r²SCAN+D4 gives CdI2-type tin(IV) selenide a volume of 26.6 Å^3/atom. As measured, it has a volume of 25.73 Å³/atom (diffraction). B3LYP predicts that GdIn$_{3}$ [Pm$\bar{3}$m] has a volume of 26.4 Å^3/atom. RPBE predicts that chalcopyrite zinc germanium arsenide [I$\bar{4}$2d] has a lattice parameter along the a axis of 5.815 Å and a lattice constant c of 11.470 Å. In experiments on it, a = 5.672, c = 11.153 Å (chalcopyrite, 298 K). AM05 predicts that Pd$_{2}$ZrSn [Fm$\bar{3}$m] has a volume of 17.5 Å^3/atom. r²SCAN-L predicts that Bi$_{2}$Hg$_{3}$S$_{2}$Cl$_{8}$ [C2/m] has a volume of 27.4 Å^3/atom. In the lab, it shows a volume of 26.40 Å³/atom (293 K, diffraction). r²SCAN predicts that Y$_{5}$Pb$_{3}$ [P6$_{3}$/mcm] has a lattice parameter along the a axis of 9.038 Å and a lattice constant c of 6.666 Å. r²SCAN+rVV10, harmonic gives bismuthinite (Bi2S3) [Pnma] (remark: without LO-TO splitting) a maximum zone-center phonon frequency (no LO-TO splitting) of 305 1/cm. vdW-DF2 gives cubic Laves phase lanthanum dialuminide [Fd$\bar{3}$m] an orientation-averaged shear modulus G of 39.7 GPa, a Young's modulus (isotropic average) of 97.4 GPa, a Poisson's ratio (polycrystalline average) of 0.228, an elastic stiffness coefficient c$_{11}$ of 123 GPa, an elastic stiffness coefficient c$_{12}$ of 28.2 GPa and an elastic stiffness coefficient c$_{13}$ of 28.2 GPa. Experimentally, it has a C11 of 144 GPa. vdW-DF3-opt2 gives rock-salt AgF [Fm-3m] a volume of 15.0 Å^3/atom. As measured, it has a volume of 14.89 Å³/atom (diffraction). PBE+D3 gives NiO [Fm-3m] (remark: D3 may have made this false) a heat of formation of -0.65 eV/atom. In the lab, it shows a formation enthalpy of -58.4 kcal/mol (NaCl type, 298 K). GGA-PBE predicts that B1 strontia has a lattice parameter along the a axis of 5.195 Å. Experimentally, it has a = 5.15 Å (rock salt). rev-vdW-DF2 gives L12 scandium trialuminide a bulk elastic modulus of 88 GPa. Experiment gives it a bulk modulus of 91.5 GPa (L12 ordered cubic, 298 K). PBE+D3 predicts that tetragonal potassium copper trifluoride [I4/mcm] (remark: the highest polar mode's) has a TO(Γ) frequency of 459 1/cm. vdW-DF2 gives HgCl$_{2}$ (mercury dichloride) [Pnma] a volume of 30.4 Å^3/atom. In the lab, it shows a volume of 27.37 Å³/atom (diffraction). r²SCANh gives B2 ScRh [Pm-3m] a lattice parameter along the a axis of 3.204 Å. Measurements on ScRh (Pm-3m) find a = 3.206 Å (experimental lattice constant quoted from earlier work). vdW-DF2 predicts that chalcopyrite zinc tin arsenide has a v$_{L}$ of 3.93 km s⁻¹, a transverse elastic wave velocity of 2.29 km s⁻¹ and a Debye temperature of 244 K. Measurements on it find a transverse speed of sound of 2.49 km/s and a Debye temperature of 271 K (chalcopyrite, calorimetric, 0 K value, low-temperature specific heat). HSE06+D3 gives AuI (gold monoiodide) [P4$_{2}$/ncm] a lattice parameter along the a axis of 4.317 Å and a lattice constant c of 13.305 Å. In experiments on AuI (P42/ncm), a = 4.35, c = 13.73 Å (diffraction). HSEsol predicts that BaTm$_{2}$ZnO$_{5}$ [Pnma] has a static dielectric constant κ of 17.6. Measurements on it find a static permittivity of 16.1 (at 9.9 GHz). GGA-PBE predicts that FeO [Fm-3m] has a heat of formation of -0.87 eV/atom. Experimentally, FeO (Fm-3m) has a formation enthalpy of -266.5 kJ/mol (wustite, NaCl type, 298 K). vdW-DF3-opt2, Reuss's bound, as under hydrostatic pressure gives ferroelectric sodium nitrite a bulk elastic modulus of 28 GPa. Measurements on it find a bulk modulus of 21.9 GPa (single crystal, X-ray diffraction in a diamond anvil cell). B3LYP predicts that Ni31Si12 [P321] has a μ$_{spin}$(Ni) of 0.00 Bohr magnetons. r²SCAN0 gives zinc-blende GaSb [F-43m] a bulk elastic modulus of 59 GPa. Measurements on it find a bulk modulus of 57 GPa. MS2 gives jeppeite (K2Ti6O13) [C2/m] a lattice parameter along the a axis of 15.639 Å, a length of lattice vector b of 3.792 Å, a lattice constant c of 9.120 Å and a β of 99.74 degrees. r²SCAN0 predicts that RbAuCl$_{4}$ (rubidium tetrachloroaurate) [C2/c] has a lattice parameter along the a axis of 12.419 Å, a length of lattice vector b of 5.884 Å, a lattice constant c of 9.957 Å and a β of 101.33 degrees. In the lab, it shows b = 5.902 Å (crystal structure determination, on the paper's own axes). BEEF-vdW gives cubic Laves phase ytterbium dialuminide a volume of 20.4 Å^3/atom. BEEF-vdW predicts that Rb3Nb2AsSe11 [Cc] has a heat of formation of -0.76 eV/atom. LDA predicts that HgCr$_{2}$Se$_{4}$ (mercury chromium selenide) [Fd$\bar{3}$m] has a heat of formation of -0.33 eV/atom. revPBE gives orthorhombic holmium cobaltite a lattice parameter along the a axis of 5.527 Å, a length of lattice vector b of 7.423 Å and a lattice constant c of 5.164 Å. In experiments on HoCoO3 (Pnma), a = 5.416, b = 7.375, c = 5.144 Å (diffraction, on the paper's own axes). revPBE+D3 predicts that pyrope (Mg$_{3}$Al$_{2}$Si$_{3}$O$_{12}$) has a calculated direct gap E$_{g}$^dir of 5.32 eV. In the lab, Mg3Al2Si3O12 (Ia-3d) shows a band gap of 8.7 eV (pyrope, 300 K, normal-incidence specular reflectance). revPBE gives GdMnO3 [Pnma] a heat of formation of -2.46 eV/atom. DD-r²SCANH with spin-orbit coupling gives tetragonal thallium indium diselenide (cell and ions relaxed in r2SCAN+rVV10) a calculated direct gap E$_{g}$^dir of 1.21 eV. In the lab, it shows a smallest direct gap of 1.36 eV (TlSe type, single crystal, forbidden direct transition, extrapolated to zero pressure, optical absorption). B3LYP predicts that tetragonal cesium superoxide [I4/mmm] has a heat of formation of -0.92 eV/atom. In experiments on it, the formation enthalpy is -286 kJ/mol (298 K, Kubaschewski thermochemical tables).